Simulation summary

As measured, unstrained Ag3PS4 (Pmn21) has a band gap of 2.43 eV (powder, diffuse reflectance). HSE gives Ag3PS4 in Pmn21 (+0.5% biaxial strain in the (100) plane) a computed smallest direct gap of 2.254 eV.
GGA-PBEsol predicts that In2AlN3 in Fmm2 has a computed smallest direct gap of 1.527 eV.
HSE gives Sr2HfS4 in I4/mmm a computed smallest direct gap of 1.690 eV and a median energy of the optical transitions of 6.168 eV.
HLE16 gives W2Se3Te in P3m1 (+3% biaxial strain in the (0001) plane, other dimensions held) a computed smallest direct gap of 0.529 eV.